| Compound | Space group | Case | Functional | Remark | Result | measured |
|---|---|---|---|---|---|---|
| InGa3AlAs2Sb3 | Cm | - | DFT-PBEsol | - | isotropic aggregate V_P 4.263 km/s; v_t (polycrystal) 2.420 km/s; θ_D from elastic constants 266.5 K | - |
| intermetallic Rb2CaMgBi2 | P-4m2 | - | r2SCAN+D3(BJ) | - | E_form -0.8 eV atom⁻¹ | - |
| intermetallic Ag3CeBi2 | P-3m1 | - | DFT-PBEsol | - | E_form -0.2 eV atom⁻¹ | - |
| In2Al2P3As | P-4m2 | [110] axis strained uniaxially by +3% | DFT (r2SCAN) | - | V/N 24 Å³/atom | - |
| sodium scandium telluride (NaScTe2) | P-3m1 | - | DFT (r2SCAN) | - | hole effective mass (harmonic mean over directions) 0.297 m_e | - |
| ScPd2 | Fddd | - | r2SCAN+rVV10 | doubtful: it includes the strain energy of another functional's geometry | E_form -0.9 eV atom⁻¹ | - |
| CH4 | I-43m | under 2 GPa pressure | SCC-DFTB+LJ (tight binding) | - | calculated lowest direct bandgap 17.35 eV | - |
| rubidium tin indium bromide (RbSnInBr6) | P312 | - | DFT-PBEsol | - | C44 4.95 GPa; maximum phonon frequency at Γ (simulation cell) 177.6 cm^-1; Hill-averaged Poisson ratio 0.368; isotropic aggregate V_P 1.986 km/s; v_t (polycrystal) 0.907 km/s; θ_D from elastic constants 90.28 K | - |
| Mg2Cd2SeTe3 | Fmm2 | - | DFT (r2SCAN) | - | bulk elastic modulus 42 GPa | - |
| L21 YAg2In | - | - | OFR2 | - | V/N 20 Å³/atom | volume 20.66 Å³/atom (diffraction) |
| Al5PAs3Sb | Imm2 | - | BLYP | - | V/N 25 Å³/atom | - |
| intermetallic LaYAgAl | P4mm | - | hybrid DFT (HSE06) | doubtful: it includes the strain energy of another functional's geometry | E_form -0.4 eV atom⁻¹ | - |
| nickel copper telluride (NiCuTe) | F-43m | - | DFT-PBEsol | without LO-TO splitting | ω_max(Γ) 225 cm^-1 | - |
| strontium magnesium telluride (Sr2MgTe3) | P-3m1 | - | PET-OMat-S (machine-learned potential) | - | bulk elastic modulus 36 GPa | - |
| Ti2GaN | R3m | - | MACE-MPA-0 (machine-learned potential) | - | bulk elastic modulus 148 GPa | Ti2GaN (MAX 211): bulk modulus 189 GPa (anvil cell compression) |
| Mg4CdTe5 | I-4m2 | - | DFT-PBEsol | - | CBM effective mass 0.15 m_e | - |
| Zr4C3O | Cmmm | - | PET-OMAD-S (machine-learned potential) | without LO-TO splitting | ω_max(Γ) 635 cm^-1 | - |
| titanium niobium nitride (Ti3NbN2) | Imm2 | - | PET-OMat-S (machine-learned potential) | without LO-TO splitting | ω_max(Γ) 614 cm^-1 | - |
| potassium tin hafnium telluride (K2SnHfTe4) | P2/m | - | DFT-PBEsol | - | Hill shear modulus 18.44 GPa; modulus of elasticity (Hill average) 45.86 GPa; maximum phonon frequency at Γ (simulation cell) 149.6 cm^-1; Hill-averaged Poisson ratio 0.243; isotropic aggregate V_P 3.134 km/s; v_t (polycrystal) 1.825 km/s | - |
| calcium zinc germanide (CaZnGe) | P63/mmc | - | DFT-PBEsol | - | V/N 21 Å³/atom | - |
| titanium hafnium molybdenum carbide (TiHf3Mo2C3) | P3m1 | - | hybrid DFT (HSE06) | doubtful: it includes the strain energy of another functional's geometry | E_form -0.5 eV atom⁻¹ | - |
| intermetallic TaNi2 | I4/mmm | - | DFT-PBEsol | - | density of electronic states g(E) within roughly 0.4 eV on either side of the Fermi level 0.483 states/eV per atom; maximum phonon frequency at Γ (simulation cell) 256.9 cm^-1 | - |
| intermetallic Ta3Pd2 | I4/mmm | +2% (001) biaxial strain | DFT (r2SCAN) | - | density of electronic states g(E) within roughly 0.2 eV on either side of the Fermi level 0.708 states/eV per atom; direction-averaged in-plane stress σ_ip (positive for tension) 5.558 GPa | - |
| Ta2Nb4C3N3 | P3m1 | - | hybrid DFT (HSE06) | - | density of electronic states g(E) within roughly 0.4 eV on either side of the Fermi level 0.316 states/eV per atom | - |